Computed values

According to HSE06, Rb₄GaI₅ (100) [I4] (16.9 Å film) has a theoretical band gap of 3.96 eV. At the HISS level, MgPb₃S₃Se (010) [Cm] (8.2 Å film) shows a theoretical band gap of 2.37 eV. According to HSE06, CdZn₂Se₃ [P31m] has a theoretical band gap of 1.94 eV. At the HSE06 level, a (100)-oriented film of Ba₂As (about 10 Å thick, with Sr for the outermost Ba) shows a theoretical band gap of 0.00 eV. At the optB88-vdW level, a free-standing 2D crystal of TiSnSSe₃ [Cm] (2 layers) shows a theoretical band gap of 0.00 eV. At the HSE06 level, ordered Cd₀.₂Zn₀.₈S₀.₄Te₀.₆ (010) [Cm] (8.3 Å film) shows a theoretical band gap of 2.79 eV. According to HSE06, VNi₂Al [P4/mmm] has a theoretical band gap of 0.00 eV. As measured, VNi2Al (Heusler, Fm-3m) has a band gap of 0 eV (a metal, no gap). According to r²SCAN, PtPd₆Au₂ (100) [C2/m] (8.3 Å film) has a theoretical band gap of 0.00 eV. At the HSE06 level, Al2Ga2Se4TeS [P1] shows a theoretical band gap of 2.69 eV. According to r²SCAN, the (100) surface of Fe3Pt4Ni2 [C2/m] (11.8 Å film) has a theoretical band gap of 0.00 eV. At the HISS level, a free-standing 2D crystal of Zr₂VSe₆ [R3̄] (1 layer) (remark: doubtful) shows a theoretical band gap of 0.75 eV. According to r²SCAN, the (100) surface of Y2Au2Bi [P4/mbm] (11.8 Å film) has a theoretical band gap of 0.00 eV. According to PBEsol+DMFT, CuPt₃Co₄O₈ [R3̄m] has a theoretical band gap of 0.00 eV. According to rVV10, YBiV₂O₈ [I4̄m2] has a theoretical band gap of 2.67 eV. In experiments on Bi0.5Y0.5VO4 (alloy, I41/amd), the band gap is 2.7 eV (diffuse reflectance onset). According to r²SCAN, the (100) surface of CaTiF6 [C2/m] (12.3 Å film) has a theoretical band gap of 5.13 eV. According to HSE06, zinc hexafluorostannate (101̄0) [R3̄] (7.6 Å film) has a theoretical band gap of 4.29 eV. At the HSE03 level, PdNi₂B (001) [Cmcm] (13.3 Å film) shows a theoretical band gap of 0.00 eV. According to HSE06, Mg₃Zr₄ [P6₃/m] has a theoretical band gap of 0.00 eV. At the HSE06 level, ordered Ba₂AuS₂Br₀.₅Cl₀.₅ [P2/m] (remark: doubtful: the cells may differ in a second way, such as a distortion that only some of them made, so their differences needn't come from the stated change) shows a theoretical band gap of 3.12 eV. According to r²SCAN+rVV10, Sc4PtNi3 [R-3m] has a theoretical band gap of 0.00 eV. According to mBEEF, sodium zinc arsenate (100) [I4̄] (12.8 Å film) has a theoretical band gap of 3.14 eV. At the SOGGA level, a (100)-oriented film of ScFeSi (about 10 Å thick (on the ordered crystal's own axes), with Ni for the outermost Fe) shows a theoretical band gap of 0.00 eV. At the N12 level, cadmium telluride (100) [Pmmn] (11.5 Å film) shows a theoretical band gap of 1.34 eV. Measurements on bulk CdTe (F-43m) find a band gap of 1.56 eV (0 K). According to PBEsol, PdPtSb₂ (101̄0) [P3̄m1] (3.6 Å film) has a theoretical band gap of 0.00 eV. According to PBEsol, Ti₂FeAl₃ (101̄0) [P6₃/mmc] (13.1 Å film) has a theoretical band gap of 0.00 eV. According to HSE06+D3(BJ), a free-standing 2D crystal of NbFeSe₂ [P2₁/c] (2 layers) has a theoretical band gap of 0.00 eV. At the MS1 level, a (112̄0)-oriented film of PtAg₃ (about 8 Å thick ({110} on the underlying cubic axes), with Au for the outermost Ag) shows a theoretical band gap of 0.00 eV. According to N12, UAuSn (112̄0) [P6₃/mmc] (10.0 Å film) has a theoretical band gap of 0.00 eV. When bulk UAuSn (CaIn2 type, P63/mmc) is measured, the band gap is 0 eV (metallic, no gap). According to WC, W₂Ru₅Cu [Amm2] has a theoretical band gap of 0.00 eV. At the HISS level, silicon carbide (010) [Amm2] (6.3 Å film) shows a theoretical band gap of 0.00 eV. In the lab, bulk SiC (2H, P63mc) shows a band gap of 3.3 eV. At the HSE06 level, Cu₃SbTe₄ [I4̄2m] shows a theoretical band gap of 0.00 eV. At the r²SCAN level, Ba₃SnN (112̄0) [P6₃/mmc] (15.1 Å film) shows a theoretical band gap of 0.00 eV.